First-principles data

[DFT-PBE] cubic SrZrO3 [Pm-3m], at 2.5 GPa (remark: doubtful): hole effective mass (harmonic mean over directions) = 1.277 m₀
[PBE+D3(BJ)] YBiTe2 [P3m1], +3.6% shear strain between [1-100] and [0001]: mean nearest-neighbour (NN) spacing = 3.032 Å, minimum first-shell coordination distance d_min of Te = 2.961 Å, maximum first-shell Te–neighbour separation r_max = 3.365 Å
[DFT-PBE] Ge2SeTe [R-3m]: mass density = 5.908 g/cm^3, mean nearest-neighbour (NN) spacing = 2.884 Å, a-axis length = 4.124 Å, c-axis length = 20.15 Å, average nearest-neighbor distance at the 6-coordinate Ge site = 2.915 Å
[SevenNet-0 (machine-learned potential)] Ga4SbP3As2 [Cm], -1% (001) biaxial strain (remark: doubtful: it relaxed to a cell whose proportions differ from the given one's by over 8%): elastic strain energy = 1.202 meV per atom, average of the two in-plane principal stresses (tension taken as positive) = -0.828 GPa
[MACE-MPA-0 (machine-learned potential)] ZrVSi4 [P2]: polycrystalline shear modulus in the Voigt-Reuss-Hill approximation = 104.7 GPa, VRH-averaged elastic modulus E = 259.0 GPa, Poisson's ratio (Voigt–Reuss–Hill average) = 0.237, polycrystalline longitudinal sound velocity = 7.917 km s⁻¹, polycrystalline shear wave velocity = 4.646 km s⁻¹, elastic-constant Debye temperature T_D = 628.4 K
[DFT-PBE] Cd3PbTe4 [R3m]: computed minimum direct band gap = 0.935 eV
[r2SCAN+rVV10] ZrSe2 [P-3m1]: computed minimum direct band gap = 1.222 eV; vs observed: smallest direct gap 1.61 eV
[DFT (LDA)] ordered MoS0.5Se1.5, two-dimensional crystal (remark: doubtful): electron affinity χ = 3.95 eV